DFT results

formula  symmetry  system  theory  remark  volume [Å³/atom]  observed
Mg3Sr  Fm-3m  -  r2SCAN  -  28  -
trigonal GaInAsSb  #156  ε_biax = -0.75% in the (11-20) plane  PBEsol  -  28  -
monoclinic PtAu2  #12  uniaxial strain ε = +2.4% along [100]  r2SCAN  -  17  -
orthorhombic Cd2SeTe  #31  -  Stillinger-Weber (force field)  -  31  -
tetragonal Mg3HgO4  #129  -  SOGGA  -  11  -
monoclinic In3AlAs2SbP  #8  -  HSE06  -  28  -
orthorhombic Fe3Ni3Ga2  #69  -  HSEsol  doubtful: it relaxed to a cell whose proportions differ from the given one's by over 8%  12  -
AgHg2GaSe4  I-42m  -  PET-OMat-S (machine-learned potential)  -  28  -
tetragonal Cs2KZrOBr5  #107  -  HSE06  -  36  -
monoclinic TiPtSTe3  #6  -  r2SCAN+D3(BJ)  -  25  -
In3Al3P2Sb4  P3m1  -  r2SCAN  -  29  -
trigonal NbSi5C6  #156  -  r2SCAN+D3(BJ)-ATM  -  11  -
monoclinic InGaAl2P3As  #8  -  BEEF-vdW  -  23  -
monoclinic GaAl2N2Sb  #4  -  N12  -  14  -
tetragonal diplatinum silicide  -  ε_biax = +1.2% in the (100) plane  r2SCAN  -  16  unstrained Pt2Si (I4/mmm): volume = 15.49 Å³/atom (diffraction)
SnTe  P3m1  -  optB88-vdW  -  36  SnTe (Fm-3m): volume = 31.45 Å³/atom (diffraction)